Simulation summary

Calculations on ordered Cd0.5Zn0.5S [P3m1, no. 156] with PET-MAD-S 1.6 (machine-learned potential) yield a formation energy per atom of -0.89 eV per atom.

With r2SCAN, we obtain for PtNiSi4 [R-3m, no. 166] a formation energy per atom of -0.35 eV per atom.

With PBE, we obtain for ScInGaN3 [P3m1, no. 156] a formation energy per atom of -0.49 eV per atom.

With PBEsol, we obtain for Ti2TaC3 [P-3m1, no. 164] a formation energy per atom of -0.89 eV per atom.

With LDA, we obtain for half-Heusler TiPdGe a formation energy per atom of -0.69 eV per atom.

Calculations on Hf3NbB8 [P6/mmm, no. 191] with PBE yield a formation energy per atom of -0.95 eV per atom.

Calculations on TiW3Al2C2 [P3m1, no. 156] with BLYP (remark: doubtful: it includes the strain energy of another functional's geometry) yield a formation energy per atom of -0.23 eV per atom.

Calculations on HfWVC3 [P3m1, no. 156] with PBEsol yield a formation energy per atom of -0.45 eV per atom.

With SCAN, we obtain for NbCu [P6_3/mmc, no. 194] a formation energy per atom of 0.52 eV per atom.

Calculations on SnZnO2 [I-42d, no. 122] with PBEsol yield a formation energy per atom of -1.14 eV per atom.

Experimentally, NaNCO (R3m) has a formation enthalpy of -405 kJ/mol (298.15 K, critically evaluated thermochemical data). With SCAN, we obtain for NaNCO [R3m, no. 160] a formation energy per atom of -1.09 eV per atom.

Experiment gives TaN (phase not stated) a formation enthalpy of -58.2 kcal/mol, or -1.26 eV/atom (298 K). Calculations on θ-tantalum mononitride [P-6m2, no. 187] with LDA yield a formation energy per atom of -1.57 eV per atom.

Calculations on Ag3Cu3Sn2 [P-6m2, no. 187] with r2SCAN yield a formation energy per atom of 0.11 eV per atom.

With r2SCAN, we obtain for Pb2SnSTe2 [P-3m1, no. 164] a formation energy per atom of -0.48 eV per atom.

Calculations on PtCuAl4 [I422, no. 97] with SevenNet-l3i5 (machine-learned potential) yield a formation energy per atom of -0.50 eV per atom.

Calculations on TiZr2N3 [P-3m1, no. 164] with LDA+SOC (remark: doubtful: it includes the strain energy of another functional's geometry) yield a formation energy per atom of -2.14 eV per atom.

Calculations on WHfSi [I4mm, no. 107] with r2SCAN yield a formation energy per atom of -0.21 eV per atom.

With PBEsol, we obtain for Ga2AlP2Sb [P3m1, no. 156] a formation energy per atom of -0.29 eV per atom.

With PBEsol, we obtain for ordered InSb0.75P0.25 [P-43m, no. 215] a formation energy per atom of -0.07 eV per atom.

With r2SCAN, we obtain for ordered Hf0.5Ti1.5N [Amm2, no. 38] a formation energy per atom of -1.41 eV per atom.

Calculations on ordered Ta0.5Nb0.5C [P4/mmm, no. 123] with PBEsol yield a formation energy per atom of -0.66 eV per atom.

With r2SCAN, we obtain for RuWMo2 [Fm-3m] a formation energy per atom of 0.21 eV per atom.

With PBEsol, we obtain for LiBaSb [P6_3/mmc, no. 194] a formation energy per atom of -0.97 eV per atom.

Calculations on Al3N2As [P3m1] with PBE yield a formation energy per atom of -0.71 eV per atom.